Calculated properties

rev-vdW-DF2 gives Cl substituting for Se in Sc2SeS (P63/mmc) (1 in 8) an electronic DOS in a window of about ±0.4 eV centered on the Fermi energy of 0.442 states/eV per atom.

PBEsol+D3(BJ) predicts that Ca4MgIn3 (R-3m) has an electronic DOS in a window of about ±0.4 eV centered on the Fermi energy of 0.527 states/eV per atom.

r2SCAN gives a neutral Pt vacancy (site 5 of 5) in WPt14Pd (P4/mmm) (32-atom cell) an electronic DOS in a window of about ±0.4 eV centered on the Fermi energy of 1.105 states/eV per atom.

r²SCAN-L gives Pd₈AgGa₂ (C2/m) an electronic DOS in a window of about ±0.4 eV centered on the Fermi energy of 0.544 states/eV per atom.

PBEsol predicts that a Ge_{Al} center (site 1 of 2) in TiPd₄Al₃ (R3̄m) (1 in every 12 substituted) has an electronic DOS in a window of about ±0.4 eV centered on the Fermi energy of 0.544 states/eV per atom.

HSE06 gives a Zn_{Al} center in Sr₃ZrAl₂O₉ (P3̄m1) (1 in every 4 substituted) an electronic DOS in a window of about ±0.4 eV centered on the Fermi energy of 0.452 states/eV per atom.

r2SCAN gives MnCo₂Ge (P4/mmm) an electronic DOS in a window of about ±0.4 eV centered on the Fermi energy of 0.450 states/eV per atom, a spin polarisation near the Fermi level of 40.13 % and a largest on-site spin moment of 3.241 Bohr magnetons. Experimentally, MnCo2Ge (Fm-3m) has an ordered moment of 3.25 μB (for Mn, XMCD).

r²SCAN+rVV10 gives a Fe_{Ni} center in SrNi₂Zn₃ (P6/mmm) (1 in every 12 substituted) an electronic DOS in a window of about ±0.4 eV centered on the Fermi energy of 0.492 states/eV per atom, a spin polarisation near the Fermi level of -2.98 %, a net magnetic moment of the simulation cell (spin only) of 2.238 Bohr magnetons and a largest on-site spin moment of 2.871 Bohr magnetons.

N12 gives Ba₄MgSn (P4/mmm) an electronic DOS in a window of about ±0.4 eV centered on the Fermi energy of 1.032 states/eV per atom.

HSEsol predicts that a S_{Te} center in MgPd₇As₂Te₂ (I4/mmm) (1 in every 4 substituted) has an electronic DOS in a window of about ±0.4 eV centered on the Fermi energy of 0.331 states/eV per atom.

vdW-DF2 predicts that D022 niobium trialuminide (I4/mmm) has an electronic DOS in a window of about ±0.4 eV centered on the Fermi energy of 0.189 states/eV per atom.

LDA predicts that a V_{Cl}⁰ center in a sheet of RuTlOCl₄ (simulation box of 28 atoms) has an electronic DOS in a window of about ±0.4 eV centered on the Fermi energy of 0.501 states/eV per atom.

PBEsol gives neutral antisite vanadium on the Ga sublattice in VMnGa (I4mm) (simulation box of 27 atoms) an electronic DOS in a window of about ±0.4 eV centered on the Fermi energy of 0.760 states/eV per atom.

N12 gives a Mo_{W}⁰ center in Ta₆WMo (I4/mmm) (simulation box of 32 atoms) an electronic DOS in a window of about ±0.4 eV centered on the Fermi energy of 1.106 states/eV per atom.

HSE12 predicts that a Sn_{In} center in SrPtIn (P31m) (1 in every 9 substituted) has an electronic DOS in a window of about ±0.4 eV centered on the Fermi energy of 0.377 states/eV per atom.

r2SCAN gives a Sb_{Ge} center (next to 1 Ge and 3 Si) in Ge₃Si₇C₂ (P3m1) (1 in every 12 substituted) an electronic DOS in a window of about ±0.4 eV centered on the Fermi energy of 0.119 states/eV per atom.

HISS predicts that an Y_{Hf} center in HfCuGe₂ (P4/nmm) (1 in every 8 substituted) has an electronic DOS in a window of about ±0.4 eV centered on the Fermi energy of 0.302 states/eV per atom.

PBEsol predicts that CsVS₃ (P1̄) has an electronic DOS in a window of about ±0.4 eV centered on the Fermi energy of 0.349 states/eV per atom, a spin polarisation near the Fermi level of -10.45 % and a largest on-site spin moment of 0.397 Bohr magnetons.

r2SCAN gives SnGe₃ (R3̄m) an electronic DOS in a window of about ±0.4 eV centered on the Fermi energy of 0.054 states/eV per atom.

r2SCAN predicts that vanadium on the Ti site in Hf₂NbTi₂C₅ (R3̄m) (1 in every 8 substituted) has an electronic DOS in a window of about ±0.4 eV centered on the Fermi energy of 0.231 states/eV per atom.

HSE06 predicts that an In_{Zn} center in EuZn₂Sb₂ (P3̄m1) (-2% biaxial strain in the (0001) plane (indexed on the ordered cell), 1 in 12) has an electronic DOS in a window of about ±0.4 eV centered on the Fermi energy of 0.125 states/eV per atom, a spin polarisation near the Fermi level of 27.69 %, a net magnetic moment of the simulation cell (spin only) of 42.45 Bohr magnetons and a largest on-site spin moment of 6.938 Bohr magnetons.

PBEsol predicts that a V_{Hf}⁰ center in HfTaAl₄ (F4̄3m) (simulation box of 48 atoms) has an electronic DOS in a window of about ±0.4 eV centered on the Fermi energy of 0.408 states/eV per atom.

HSEsol gives a Mg_{Zn}⁰ center in MgRh₂Zn (P4/mmm) (simulation box of 32 atoms) an electronic DOS in a window of about ±0.4 eV centered on the Fermi energy of 0.374 states/eV per atom.

BEEF-vdW predicts that Mg₉In₂Sn (P4/mmm) has an electronic DOS in a window of about ±0.4 eV centered on the Fermi energy of 0.408 states/eV per atom.